DFT results

a learned potential, on a structure that the potential relaxed and DFT didn't run on Mg2Zr6P9 [P-31m] finished: volume by a learned potential, on a structure that it relaxed and DFT didn't = 19.37 Å³ per atom, formation energy by a learned potential, on a structure that it relaxed and DFT didn't = -1.113 eV per atom, energy above rivals by a learned potential, on a structure that it relaxed and DFT didn't = 148 meV per atom
a learned potential, on a structure that the potential relaxed and DFT didn't run on ZrTa2Sb [P4/nmm] finished: volume by a learned potential, on a structure that it relaxed and DFT didn't = 20.46 Å³ per atom, formation energy by a learned potential, on a structure that it relaxed and DFT didn't = -0.186 eV per atom, energy above rivals by a learned potential, on a structure that it relaxed and DFT didn't = 249 meV per atom
a learned potential, on a structure that the potential relaxed and DFT didn't run on CuO2 [Pbca] finished: volume by a learned potential, on a structure that it relaxed and DFT didn't = 9.18 Å³ per atom, formation energy by a learned potential, on a structure that it relaxed and DFT didn't = -0.360 eV per atom, energy above rivals by a learned potential, on a structure that it relaxed and DFT didn't = 169 meV per atom [experimental value: CuO2 (Fmmm): volume 18.93 Å³/atom (diffraction)]
a learned potential, on a structure that the potential relaxed and DFT didn't run on Na2Si2O5 [Aem2] finished: volume by a learned potential, on a structure that it relaxed and DFT didn't = 13.97 Å³ per atom, formation energy by a learned potential, on a structure that it relaxed and DFT didn't = -2.851 eV per atom, energy above rivals by a learned potential, on a structure that it relaxed and DFT didn't = 14 meV per atom [experimental value: Na2Si2O5 (P21/c): volume 13.09 Å³/atom (diffraction); Na2Si2O5 (phase not stated): formation enthalpy -589.8 kcal/mol]